First-principles data

CuInS2 in Pmn21 by PBE -> V/N 22.0 Å^3/atom; vs lab value: CuInS2 (I-42d): volume = 21.04 Å³/atom (diffraction)
NbWCo6 in P-6m2, spins ferromagnetic by PBEsol (remark: doubtful: the smearing may have much effect on the result) -> electronic DOS in a window of about ±0.2 eV centered on the Fermi energy 1.024 states/eV per atom, largest local magnetic moment (spin contribution) 0.001 μB
orthorhombic Ge1 Hf1 O8 Pb1 Si1 in Imm2 by PBE -> electron effective mass m* 0.21 m_e
tetragonal Fe1 Mn1 Pt6 in P4/mmm, under biaxial strain of +1.5% in the (100) plane by WC -> density of states at the Fermi level 0.780 states/eV per atom, largest local magnetic moment (spin contribution) 3.653 μB
tetragonal O4 Sn3 Zn1 in P4mm by HSE06@PBE -> computed smallest direct gap 2.296 eV
body-centered cubic silver by LDA -> V/N 16.1 Å^3/atom; vs lab value: Ag (Fm-3m): volume = 17.06 Å³/atom (diffraction)
tetragonal Mo2 Ni1 in I4/mmm by PBE -> electronic DOS in a window of about ±0.2 eV centered on the Fermi energy 1.499 states/eV per atom, average electron speed at the Fermi level 1.958 10⁵ m/s
ZnGe2SiO5 in P3m1 by rev-vdW-DF2 -> ΔHf -1.45 eV/atom
Pd1 Ta2 Te5, 2D sheet by PBEsol -> mean in-plane stiffness (2D Young's modulus) 66.26 N/m
InGa2AlO6 in R3, -2.25% uniaxial strain along [1-100] by LDA -> lattice parameter c 13.59 Å, density 6.387 g/cm³, ⟨dNN⟩ 1.910 Å, minimum first-shell distance around Ga 1.893 Å, largest Ga–ligand distance in the first coordination shell 2.117 Å
tetragonal Ba1 O6 Sn1 Ti2 in I4mm by PBE (remark: doubtful) -> electron effective mass m* 1.09 m_e
tetragonal Ag1 Al3 in P4/mmm, -3% biaxial strain parallel to (001), zero out-of-plane strain by PET-OMAD-S (machine-learned potential) -> lowest zone-center optical phonon frequency (negative if imaginary) 92.32 cm⁻¹
rhombohedral As2 S1 Te2 in R3m by PBE+D3(BJ) -> density 6.036 g/cm³, ⟨dNN⟩ 2.730 Å, lattice parameter a 3.920 Å, lattice parameter c 27.11 Å, average distance from the As site to its first coordination shell 2.810 Å
indium monotelluride, 2D sheet by PBEsol -> VBM depth below vacuum 5.49 eV
trigonal C3 Ge3 Hf1 Pb5 in P3m1, at 8 gigapascals by PBE -> computed band gap 0.00 eV
tetragonal Ag1 Ga1 La2 in P4/mmm, at 6 gigapascals by r2SCAN (remark: doubtful: the average over energy may be far from the value at the Fermi level itself, and can even change the other way) -> electronic DOS in a window of about ±0.2 eV centered on the Fermi energy 0.790 states/eV per atom
orthorhombic Cu1 N2 in Cmcm, at 20 gigapascals by rev-vdW-DF2 -> lattice parameter a 2.942 Å, lattice constant b 9.314 Å, lattice parameter c 3.599 Å, density 6.167 g/cm³, ⟨dNN⟩ 1.865 Å, mean distance d_avg of the 4 nearest atoms from the N site 1.894 Å
rhombohedral Al8 P7 Sb1 in R3m by GFN1-xTB (tight binding) -> V/N 21.8 Å^3/atom
trigonal Cd5 Hg1 S6 in P3m1, +1.12% [0001]/[11-20] shear strain by HSE06@PBE -> computed smallest direct gap 1.548 eV
monoclinic Al1 Cu1 La4 O8 in C2/m, +2.4% biaxial strain parallel to (010), zero out-of-plane strain by PBEsol -> ⟨dNN⟩ 2.112 Å, minimum first-shell distance around Al 1.849 Å, largest Al–ligand distance in the first coordination shell 1.849 Å
GaAl2PAs2 in I-4m2, +1% biaxial strain in the (001) plane by r2SCAN -> lowest zone-center optical phonon frequency (negative if imaginary) 100.5 cm⁻¹
trigonal Ga1 In1 Sb2 in P3m1 by PET-OMat-S (machine-learned potential) -> elastic stiffness coefficient c44 17.94 GPa, VRH Poisson's ratio 0.273, hardness (Vickers, empirical estimate) 3.175 GPa, speed of sound (longitudinal, polycrystalline) 3.554 km/s, S-wave velocity of the polycrystalline material 1.987 km/s, Debye temperature derived from elastic moduli 204.6 K
tetragonal Dy1 Nb1 S4 in I-4m2, at 3 gigapascals by PBEsol -> lattice parameter a 4.977 Å, lattice parameter c 10.60 Å, density 4.851 g/cm³, ⟨dNN⟩ 2.441 Å
TiNbAlC in P-6m2, +0.8% biaxial strain in the (0001) plane by PET-OMAD-S (machine-learned potential) -> V/N 14.1 Å^3/atom